r²SCAN, from the optical spectrum predicts that hP12-WB₂ has a free-carrier plasma frequency ωp of 5.73 eV.
r²SCAN, from the optical spectrum gives InFe₂Sc₆ (space group Immm, orthorhombic) a free-carrier plasma frequency ωp of 1.60 eV.
r²SCAN, from the optical spectrum gives V₃Si (space group P4₂/n, tetragonal) a free-carrier plasma frequency ωp of 1.32 eV. Measurements on V3Si (Pm-3n) find a plasma energy of 3.4 eV (Drude fit to optical constants).
r²SCAN+rVV10, from the optical spectrum gives Bi₂MnZr₆ (space group P-62m, hexagonal) a free-carrier plasma frequency ωp of 2.01 eV.
r²SCAN+rVV10, from the optical spectrum predicts that BiPd₂Pr₅ (space group I4/mcm, tetragonal) has a free-carrier plasma frequency ωp of 2.01 eV.
r²SCAN, from the optical spectrum predicts that Co₉YSi₂ (space group I4₁/amd, tetragonal) has a free-carrier plasma frequency ωp of 2.49 eV.
r²SCAN+rVV10, from the optical spectrum predicts that Sn₂AgSe₃ (space group Immm, orthorhombic) has a free-carrier plasma frequency ωp of 3.92 eV.
r²SCAN, from the optical spectrum predicts that AlTc₂ (space group I4/mmm, tetragonal) has a free-carrier plasma frequency ωp of 4.95 eV.
r²SCAN, from the optical spectrum gives CuNi₉Ta₂ (space group C2/m, monoclinic) a free-carrier plasma frequency ωp of 3.45 eV.
r²SCAN, from the optical spectrum predicts that Bi₃Sc₄Te (space group Cmmm, orthorhombic) has a free-carrier plasma frequency ωp of 3.23 eV.
r²SCAN, from the optical spectrum gives WNbB₂ (space group Amm2, orthorhombic) a free-carrier plasma frequency ωp of 6.25 eV.
r²SCAN, from the optical spectrum predicts that MoHfSi (space group Pnma, orthorhombic) has a free-carrier plasma frequency ωp of 3.08 eV.
r²SCAN, from the optical spectrum predicts that Al₃Fe₄ (space group I4/mmm, tetragonal) has a free-carrier plasma frequency ωp of 3.24 eV.
r²SCAN, from the optical spectrum predicts that ReTiSi (space group P-62m, hexagonal) has a free-carrier plasma frequency ωp of 2.28 eV.
r²SCAN, from the optical spectrum predicts that orthorhombic MnBiO₃ has a free-carrier plasma frequency ωp of 2.65 eV.
PBEsol, from the optical spectrum gives Sc₃Sb₂Se (space group Immm, orthorhombic) (wavelength: 555, thickness: 200) a free-carrier plasma frequency ωp of 3.73 eV.
r²SCAN, from the optical spectrum predicts that Ga₇Cu₂Y₃ (space group Cmmm, orthorhombic) has a free-carrier plasma frequency ωp of 4.63 eV.
r²SCAN, from the optical spectrum gives LiMgIn (space group P63/mmc) a free-carrier plasma frequency ωp of 6.37 eV.
r²SCAN, from the optical spectrum gives Nd4HgTe3 (space group Cmmm) a free-carrier plasma frequency ωp of 2.38 eV.
r²SCAN, from the optical spectrum predicts that NiNd₃Te (space group P2₁/m, monoclinic) has a free-carrier plasma frequency ωp of 2.05 eV.
r²SCAN, from the optical spectrum gives TaZrSb (space group Pnma, orthorhombic) a free-carrier plasma frequency ωp of 2.95 eV.
r²SCAN, from the optical spectrum gives SnZnNi₆ (space group P-6m2, hexagonal) a free-carrier plasma frequency ωp of 2.57 eV.
r²SCAN, from the optical spectrum predicts that Sc2Mo (space group Cmcm) has a free-carrier plasma frequency ωp of 2.30 eV.
r²SCAN+rVV10, from the optical spectrum gives SnLa₂O₂ (space group I4/mmm, tetragonal) a free-carrier plasma frequency ωp of 4.05 eV.